First-principles data

According to GGA-PBEsol, Li2TaNbO6 [R-3] (+1% biaxial strain in the (0001) plane) has a hole mass (harmonic mean over directions) of 1.826 m_e, an energy relative to the unstrained cell of 1.361 meV/atom and a mean in-plane stress, positive in tension of 2.406 GPa.
At the GGA-PBEsol level, HfVN2 [P-6m2] (+2.4% biaxial strain in the (0001) plane) shows a lattice constant a of 3.004 Å, a lattice constant c of 5.227 Å, a density of 10.47 g/cm³, a mean distance to the nearest neighbour of 2.148 Å, a shortest distance from Hf to its first shell of neighbours of 2.222 Å and a longest distance from Hf to its first shell of neighbours of 2.222 Å.
According to PET-OMAD-S (machine-learned potential), orthorhombic WNbSi<sub>4</sub> [Cmme] has a shear modulus (Hill average) of 135.2 GPa, a Young's modulus (Hill average) of 326.2 GPa, a Poisson's ratio (Hill average) of 0.206, a longitudinal speed of sound in a polycrystal of 6.862 km/s, a transverse speed of sound in a polycrystal of 4.175 km/s and an elastic Debye temperature of 571.3 K.
According to r²SCAN, monoclinic Ti<sub>3</sub>PtSi<sub>4</sub> [Pm] ((001) in-plane biaxial strain of +3%) has a calculated band gap of 0.00 eV.
At the PBE+D3(BJ) level, hexagonal indium monotelluride [P6<sub>3</sub>/mmc] shows an elastic constant C33 of 37.48 GPa, an elastic constant C44 of 9.54 GPa and a Poisson's ratio (Hill average) of 0.261.
At the LDA level, Li2TeO3 [Cc] (+1% biaxial strain in the (100) plane) shows a lattice constant a of 5.406 Å, a lattice constant b of 9.344 Å, a lattice constant c of 6.171 Å, a density of 4.423 g/cm³, a mean distance to the nearest neighbour of 1.913 Å and a shortest distance from O to its first shell of neighbours of 1.888 Å.
At the Stillinger-Weber (force field) level, Cd4Hg2SeTe5 [P3m1] (remark: without LO-TO splitting) shows a highest zone-center phonon frequency of 232 cm-1.
According to GGA-PBEsol, cubic tantalum arsenide [Fm-3m] has a volume of 17.7 Å³/atom.
At the GGA-PBEsol level, tetragonal BaMn<sub>2</sub>Bi<sub>2</sub> [I4/mmm] ((100) in-plane biaxial strain of +2.4%) shows a largest spin moment on one atom of 3.746 μB, an energy relative to the unstrained cell of 6.863 meV/atom and a mean in-plane stress, positive in tension of 1.760 GPa. In experiments on BaMn2Bi2 (I4/mmm), the ordered moment is 3.83 μB (for Mn, at 4 K, by neutron diffraction, on a single crystal).
According to WC, monoclinic Hf<sub>3</sub>SiO<sub>8</sub> [P2/m] (at a pressure of 3 GPa) has a volume of 11.1 Å³/atom.
According to HSE06@PBE, a two-dimensional crystal of tungsten ditelluride (under an in-plane biaxial strain of +1.5%) (remark: doubtful: the step to a band edge, which was taken from another method's bands, may not hold here) has an ionization energy of 4.89 eV.
According to GGA-PBE, monoclinic CuIn<sub>2</sub>Al<sub>3</sub>O<sub>8</sub> [Cm] has a largest spin moment on one atom of 0.086 μB.